GGA-PBEsol gives L12 ScGa3 (space group Pm-3m) a lattice constant a of 4.0476 Å. As measured, it has a = 4.092 Å (cubic AuCu3-type, powder X-ray diffraction).

r²SCAN gives H migration by the interstitial mechanism in RhSi (space group Pnma) (at the highest saddle for diffusion in three dimensions, H next to 1 Rh and 1 Si) a vibrational energy ħω of H in the fixed host (lower of two modes across the path) of 97 meV and a vibrational energy ħω of H in the fixed host (higher of two modes across the path) of 206 meV.

r²SCAN predicts that an In atom (bonded to 5 O; to 6 O without the defect; 2.40 Å from the defect) at an O vacancy (charge +2; the missing O was bonded to 2 In and 1 Ga; nearest metals In at 2.3 Å, In at 2.4 Å, Ga at 2.6 Å, Zn at 3.4 Å and Ga at 3.5 Å) in In-Ga-Zn oxide (amorphous, 3:1:2 metal atomic ratio) (remark: such values missed their lab check, which had only other elements; a learned potential made the glass) has a quadrupole coupling C_Q of ¹¹⁵In of -176 MHz and a field-gradient asymmetry η of 0.15.

HSE06 predicts that Al on Zr's site in HfZrO4 (space group P21) (an ordered alloy) (remark: not checked against measurements) has a highest stable charge of 1 e and a lowest stable charge of -1 e.

transition-state theory on optB88-vdW//r²SCAN+rVV10 predicts that (cyclopentadienyl)tris(dimethylamido)hafnium adsorbed on a full inhibitor layer of benzenethiol (bound by PhSH → C6H5S* + ½ H2; 5.4 per nm²), less one molecule per cell, on clean copper (111) surface (supercell area of 1.48 nm²) (remark: not checked against measurements; with estimated vibrations) has a log10 of the rate constant of molecular desorption in s⁻¹ (150 °C) of 10.1, a log10 of the rate constant of molecular desorption in s⁻¹ (250 °C) of 11.8 and a log10 of the rate constant of molecular desorption in s⁻¹ (350 °C) of 13.0.

optB88-vdW//r²SCAN+rVV10 gives the reaction O-H* + SiH2(NEt2)2 → O-SiH2(NEt2)* + HNEt2 (SiH2(NEt2)2 = bis(diethylamino)silane) on methylated amorphous SiO2 as a model for SiOCH, with 2.8 Si–CH3 nm⁻² and 1.4 OH nm⁻² (supercell area of 1.45 nm²) (remark: r2SCAN+rVV10 missed its lab check on barriers; a higher saddle may lie on the way; one patch of a glass that a learned potential made; the slab may have a lower form) an activation barrier (from the adsorbed state) of 0.41 eV and a transition-state energy (relative to the separated reactants) of -0.88 eV.

r²SCAN+rVV10 gives a surface Si atom (bonded to 3 Si, and to O of the adsorbate; level with the adsorbate-free surface's top heavy atom) beside reacted trifluoroacetylacetone (enol) (turned into C5H6F3O2 (with H from the slab, on Si)) on Si(100)-(2×1) with two H atoms per dimer, one at each end (at a coverage of 0.85/nm²) (remark: other products may be lower) a shortest bond length Si-Si of 2.34 Å, a longest bond length Si-Si of 2.42 Å and a bond length Si-O (to the adsorbate) of 1.68 Å.

PBE0-D3(BJ)//ωB97X-D3(BJ) gives the gas-phase reaction Mo(CO)5 + SiH3OH → MoH(OSiH3)(CO)5 (second reactant: a molecular model of a lone silanol, in its smallest model; surface modeled: silica) (remark: not checked against measurements) a reaction enthalpy at 298 K of 11.8 kJ/mol.

r²SCAN+rVV10 predicts that Mn adatom on a free-standing 1T-PtSe2 monolayer containing a single top-layer Se vacancy (relaxed adsorption geometry, approach from above, periodic sheet of 47 atoms) has a highest filled level relative to the vacuum (on the atom's side) of -5.59 eV and a lowest empty level relative to the vacuum (on the atom's side) of -4.41 eV.

r²SCAN-D4//ωB97X-D3(BJ) gives gaseous CrCl4⁺ (doublet, cation of: chromium tetrachloride) an electronic energy of the quartet relative to the doublet of 1.08 eV.

r²SCAN+rVV10 predicts that the band of the antisymmetric N-H stretch of hydrogen-bonded NH2 bonded to Si (one mode per cell) on a-Si3N4 with NH2 and NH surface densities of 4.3 and 4.3 nm⁻² (simulation cell of 1.2 nm²) (remark: one small patch, and a learned potential made the glass) has a mean length of the stretching bonds of 1.007 Å, a Cartesian force constant between the bond's two atoms (along the bond) of 43.2 eV/Å² and a hydrogen-bond length from H to N of 2.13 Å.

ωB97X-D3(BJ) predicts that the transition state of the gas-phase ligand exchange Ir(acac)(CO)2 + SiH(CH3)3 → IrH(CO)2 + Si(CH3)3(OC(CH3)(CHC(CH3)(O))) (singlet path, step 1 of 2; acac: acetylacetonate) has a Si-O distance (bond that the reaction forms) of 3.16 Å and a Si-O Mayer bond order (bond that the reaction forms) of 0.00.

ωB97X-D3(BJ) gives the product complex of the gas-phase reaction Hf(N(CH3)2)3Cp + Si(NH2)4 → Hf(NHSi(NH2)3)(N(CH3)2)2Cp + HN(CH3)2 (singlet; second reactant: a molecular model of an amino group; surface modeled: silicon nitride) a Hf-N distance (bond that the reaction breaks) of 2.51 Å, a Hf-N Mayer bond order (bond that the reaction breaks) of 0.32, a H-N distance (bond that the reaction breaks) of 2.70 Å, a H-N Mayer bond order (bond that the reaction breaks) of 0.00, a Hf-N distance (bond that the reaction forms) of 2.12 Å and a Hf-N Mayer bond order (bond that the reaction forms) of 0.98.

HISS gives an O vacancy in amorphous In-Ga oxide (In:Ga = 3:1) (mean over sites) (remark: a learned potential made the glass; leaves out levels buried in the valence band, so may be too shallow; some of its traps are shallow in r2SCAN, and may ionise in a larger cell) a filled Kohn-Sham defect level relative to the conduction band minimum (charge 0) of -1.45 eV.

r²SCAN+rVV10 gives a freestanding (010)-oriented monoclinic HfO2 (P21/c) thin film with a thickness of 6 cation layers (with 2 NH in place of 2 O per face in a 26 Å² surface unit cell) (remark: not checked against measurements) a mean bond length of N bound to 4 cations (at the surface) of 2.16 Å, a mean Bader charge of N bound to 4 cations (at the surface) of -1.71 e, a mean bond length of NH2 bound to 2 cations (at the surface) of 2.27 Å, a mean Bader charge of NH2 bound to 2 cations (at the surface) of -0.64 e, a mean bond length of O bound to 2 cations (at the surface) of 1.99 Å and a mean Bader charge of O bound to 2 cations (at the surface) of -1.28 e.

HSE06 on r²SCAN geometries gives a-SiOₓ with x = 1.5 and one extra Ru atom (electron chemical potential at midgap) (remark: not checked against measurements; the glass is a bond-switching model) a most stable charge state of 0.00 e.

HSE06 on r²SCAN geometries predicts that an O atom (bonded to 1 In, 1 Ga and 1 Zn at 1.81 to 2.11 Å) in In-Ga-Zn oxide (amorphous, 2:2:1 metal atomic ratio) (sample 3, generated by quenching, no defect introduced) (remark: such values missed their lab check; a learned potential made the glass) has a quadrupole coupling C_Q of ¹⁷O of 4.78 MHz.

r²SCAN predicts that wurtzite GaN with Y on 8.33% of the cation sites ((0001) film at +2% biaxial strain, one quasi-random Ga44Y4N48 cell) (remark: not checked against measurements) has a lattice constant a of 3.304 Å and a lattice constant c of 5.156 Å.

scalar-relativistic Hartree-Fock gives an isolated pair of neutral Sc and Co atoms (lowest electronic state found, spin-unrestricted) (remark: unlike r2SCAN's) a net number of unpaired spins (0.45 Å apart) of 4 and a net number of unpaired spins (1.6 Å apart) of 2.

r²SCAN ΔSCF on r²SCAN+rVV10 geometries gives a C atom (bonded to 3 H and N; one of 6 alike) of gaseous tris(dimethylamido)aluminium (Al(NMe2)3) (free molecule) (remark: its lab check passed, but lacked some of these elements) a core-level C 1s binding energy (from the vacuum level, calibrated to one measured line) of 291.05 eV, a core-level C 1s binding-energy shift (relative to C bonded to 4 H in gaseous CH4) of 0.21 eV, an initial-state part of the C 1s shift (relative to C bonded to 4 H in gaseous CH4) of 0.94 eV and a final-state (screening) part of the C 1s shift (relative to C bonded to 4 H in gaseous CH4) of -0.73 eV.

r²SCAN gives an O atom (bonded to 1 In and 3 Zn; 3.01 Å from the defect) at interstitial H (charge -1; as H on metal; nearest metals Zn at 1.7 Å, Zn at 1.8 Å, In at 2.2 Å, Zn at 3.3 Å and Zn at 3.3 Å) in amorphous indium-zinc oxide (1:1 In:Zn) (remark: not checked against measurements; a learned potential made the glass; usually not the lowest form at this charge; includes a lasting rearrangement of the glass; without the cell's charged background, about 0.2 eV higher per unit of positive charge; with the core hole its sign may differ) an initial-state O 1s binding-energy shift (relative to its element's mean in the defect-free film) of -0.09 eV and an initial-state O 1s binding-energy shift (relative to the same atom without the defect) of -0.15 eV.

transition-state theory on rev-vdW-DF2//r²SCAN+rVV10 gives bis(cyclopentadienyl)ruthenium adsorbed on amorphous Al2O3 with 7.2×10¹⁴ OH/cm² (10 Pa gas pressure, 1.11 nm² cell) (remark: not checked against measurements; one patch of a glass that a learned potential made; the slab has a lower form) a log10 of the equilibrium fractional coverage by the intact molecule, ignoring reactions (250 °C) of -5.8.

RPBE//rev-vdW-DF2 gives SiI3N(C(CH3)(NCH3))(CH3) adsorbed on a silicon-terminated CoSi2(111) slab (remark: the same calculation in rev-vdW-DF2 missed its lab check; a lower, chelated state may have been missed) an adsorption energy (negative if bound) of 0.62 eV and a formation energy (against CH4(g), NH3(g), SiH4(g), HI(g) and H2(g)) of 3.93 eV.

ωB97X-D3(BJ) predicts that gaseous HfCl(NMe2)2⁺ (singlet, cation of: chlorobis(dimethylamido)hafnium) has a Hirshfeld charge on the Hf atom of 0.97 e, a Hirshfeld charge on the Cl atom of -0.14 e, a least positive Hirshfeld charge on one dimethylamido ligand of 0.07 e and a most positive Hirshfeld charge on one dimethylamido ligand of 0.10 e.

r²SCAN-D4//ωB97X-D3(BJ) predicts that the gas-phase protolysis Rh(Me-amd)(CO)2 + HCl → RhCl(CO)2 + HMe-amd (HMe-amd: N,N'-dimethylacetamidine, Me-amd: N,N'-dimethylacetamidinate) (remark: the same calculation in ωB97M-V missed its lab check on transition metals' reaction enthalpies) has a reaction enthalpy at 298 K of 51.4 kJ/mol.

scalar-relativistic Hartree-Fock gives the B + P system (two neutral atoms in free space) (lowest-energy state found, classical scattering from the repulsive branch, as a function of c.m. collision energy) (remark: not checked against measurements) a momentum-transfer cross section (at 100 eV) of 1.82 Å², a momentum-transfer cross section (at 300 eV) of 0.868 Å², a momentum-transfer cross section (at 1000 eV) of 0.350 Å² and a momentum-transfer cross section (at 3000 eV) of 0.122 Å².

LAK on r²SCAN geometries gives an O atom (neighbours Zn at 1.93 Å (which has 3 O), Zn at 1.96 Å (4 O), Zn at 1.98 Å (4 O), In at 2.35 Å (6 O); 2.64 Å from the defect) at interstitial H (charge 0; as H on metal; nearest metals Zn at 1.8 Å, Zn at 1.8 Å, In at 3.0 Å, In at 3.1 Å and Zn at 3.2 Å) in amorphous indium-zinc oxide (1:2 In:Zn) (remark: a learned potential made the glass; the structure isn't a minimum in HSE06; this form is never the stable one in HSE06) a net s spin on the atom (in its PAW sphere) of 0.003 electrons and a net p spin on the atom (in its PAW sphere) of 0.081 electrons.

r²SCAN+rVV10 gives the reaction Al(py)* + pyridine(g) → Al(py)2* (py = pyridine) at the added Al atom (originally bonded to 5 F) on α-AlF3(01-12) decorated with a single added AlF3 unit (cell area 1.92 nm²) (remark: not checked against measurements; a state may be metastable; crowded by its periodic images) a reaction energy of the ligand's uptake of -1.79 eV.

rev-vdW-DF2 gives CH3CC/Co(0001) (remark: this method missed its lab check) a formation energy (against CH4(g) and H2(g)) of 2.79 eV.

r²SCAN+rVV10 predicts that a lone B ad-atom on Ir(111) (remark: this method missed its lab check on barriers) has a hopping diffusion barrier in the easiest direction of 0.597 eV.

r²SCAN predicts that an H atom (of a hydroxyl; nearest O at 0.995 and 1.63 Å; its O has Ga at 1.90 Å (which has 4 O), Ga at 1.96 Å (4 O)) at an O vacancy holding two H (charge +2; as one H on metal and a hydroxyl; the missing O was bonded to 2 In and 1 Ga; nearest metals Ga at 1.9 Å, In at 2.1 Å, In at 2.2 Å, Ga at 3.2 Å and Ga at 3.2 Å) in In-Ga-Zn oxide (amorphous, 1:3:2 metal atomic ratio) (remark: such values missed their lab check, which had only other elements; a learned potential made the glass) has a quadrupole coupling C_Q of ²H of 0.202 MHz and a field-gradient asymmetry η of 0.10.

r²SCAN + T-matrix and Boltzmann transport predicts that Al on C's site in 3C-SiC (space group F-43m) (charge +1, 2 unpaired electrons, no free-carrier scattering, 1e20 defects/cm³) (remark: this method missed its lab check on dopants that give free carriers; the defect's scattering is probably a little low; leaves out scattering by the defect's spin or reorientation; rough, as its electronic state depends on the k-points) has a mean phonon-defect scattering rate from the force-constant change alone (2 THz) of 0.90 ns⁻¹, a mean phonon-defect scattering rate from the force-constant change alone (3 THz) of 6.1 ns⁻¹, a mean phonon-defect scattering rate from the force-constant change alone (4 THz) of 32 ns⁻¹, a mean phonon-defect scattering rate from the force-constant change alone (6 THz) of 450 ns⁻¹, a mean phonon-defect scattering rate from the force-constant change alone (8 THz) of 240 ns⁻¹ and a mean phonon-defect scattering rate from the force-constant change alone (12 THz) of 140 ns⁻¹.